compound  symmetry  system  observed  theory  remark  result
CoPtB2  Amm2, #38  cell parameters taken from CoNiB2  -  HSE06 hybrid DFT  -  electronic density of states near the Fermi level (within about 0.2 eV) 0.240 states/eV per atom; mean carrier speed at the Fermi energy 6.949 10⁵ m/s
PbTiO3  P21/m  -3% biaxial strain in the (100) plane  -  r2SCAN meta-GGA  -  strain energy Es 6.509 meV atom⁻¹; half-trace of the in-plane stress tensor (compression negative) -2.211 GPa
CaBiS2Br  C2/m, #12  +1% isotropic strain within the (010) plane  -  MACE-MPA-0 (machine-learned potential)  -  strain energy Es 0.896 meV atom⁻¹; half-trace of the in-plane stress tensor (compression negative) 0.495 GPa
2H-WSe2  -  -  volume 20.15 Å³/atom (diffraction)  r²SCAN+rVV10  -  cell volume per atom 20.8 Å³ per atom
Rh2Al3  P-3m1  -  -  HSE06 hybrid DFT  -  electronic density of states near the Fermi level (within about 0.2 eV) 0.475 states/eV per atom
Cu2InGaTe4  I-42m, #121  +1% isotropic strain within the (001) plane  -  r2SCAN meta-GGA  without LO-TO splitting  highest Γ-point phonon frequency 210 cm^-1
Ca4Sn2TeSe5  C2/m, #12  -  -  r2SCAN meta-GGA  -  lowest zone-center optical phonon frequency (negative if imaginary) 40.77 cm^-1
TaTi2Al4  I4/mmm, #139  -  -  r2SCAN meta-GGA  -  mass density 5.642 g/cm^3; avg. NN distance rNN 2.627 Å; unit cell dimension a 6.553 Å; c 5.273 Å; average of the 4 shortest interatomic distances from the Ta site 2.812 Å
PtS2Cl6  P-1, #2  at 6 GPa  -  r²SCAN+D3(BJ)  without LO-TO splitting  highest Γ-point phonon frequency 502 cm^-1
tetragonal YC2  I4/mmm  +2% uniaxial strain along [110], other dimensions held  -  DFT (PBEsol)  -  electronic density of states near the Fermi level (within about 0.2 eV) 0.255 states/eV per atom; mean carrier speed at the Fermi energy 9.290 10⁵ m/s; strain energy Es 3.610 meV atom⁻¹; σ (uniaxial, tension positive) 4.160 GPa
Sn4Pb  I4/m, #87  -  -  HSEsol  doubtful  electronic density of states near the Fermi level (within about 0.4 eV) 0.400 states/eV per atom
YVB4  P6/mmm, #191  -  -  r2SCAN meta-GGA  -  c33 421.0 GPa; c44 219.9 GPa; Poisson's ratio (Voigt–Reuss–Hill average) 0.121; longitudinal wave velocity of the polycrystalline aggregate 9.902 km s⁻¹; isotropic aggregate VS 6.504 km s⁻¹; elastic-constant Debye temperature TD 995.6 K
Cs2RuBrCl5  I4mm, #107  -  -  r2SCAN meta-GGA  -  cell volume per atom 31.1 Å³ per atom
Mg2CdZnO4  P-4m2, #115  ε_biax = +3% in the (001) plane, all other strains zero  -  r2SCAN meta-GGA  -  avg. NN distance rNN 2.044 Å; shortest Zn nearest-neighbour distance 2.027 Å; longest Zn bond length in the first coordination shell 2.027 Å
BaClBr  Pnma  -  -  r²SCAN+D3(BJ)  -  cell volume per atom 32.7 Å³ per atom
BaZnAsF  P4/nmm  -  -  DFT (PBEsol)  -  lowest zone-center optical phonon frequency (negative if imaginary) 38.32 cm^-1; average κL at 300 K 4.249 W/m·K; κL (⊥ c, 300 K) 4.596 W/m·K; κl,avg (300 K, no isotope scattering) 4.274 W/m·K
InAl3N3P  Pm  -1.5% biaxial strain in the (001) plane  -  r2SCAN meta-GGA  -  strain energy Es 6.064 meV atom⁻¹; half-trace of the in-plane stress tensor (compression negative) -4.659 GPa
SrAl4O7  C2/c, #15  +2% isotropic strain within the (001) plane  unstrained SrAl4O7 (C2/c): volume 13.03 Å³/atom (diffraction)  DFT (PBEsol)  -  cell volume per atom 13.4 Å³ per atom
WC-type RuB  -  -  -  rev-vdW-DF2  -  cell volume per atom 10.2 Å³ per atom
VMn2Ga  P4/mmm  -  VMn2Ga (L2_1, Fm-3m): saturation moment per atom 0.415 μB  DFT (PBEsol)  doubtful  net spin moment 0.51 μ_B/atom
Zr3NiAuCuAl3  P-6  -  -  vdW-DF-C09  -  theoretical band gap Eg 0.00 eV
Nb3B4  Immm, #71  -  -  WC  -  E_form -0.84 eV/atom
Ba3ZrSn2O9  P-3m1, #164  -  -  PET-MAD-S 1.6 (machine-learned potential)  -  lowest zone-center optical phonon frequency (negative if imaginary) 102.7 cm^-1; average κL at 300 K 8.411 W/m·K; κL (⊥ c, 300 K) 8.376 W/m·K; c-axis κ_lat at 300 K 8.480 W/m·K; κl,avg (300 K, no isotope scattering) 8.490 W/m·K
NbFeNiIn  Imm2, #44  -  -  HSE06 hybrid DFT  -  cell volume per atom 15.1 Å³ per atom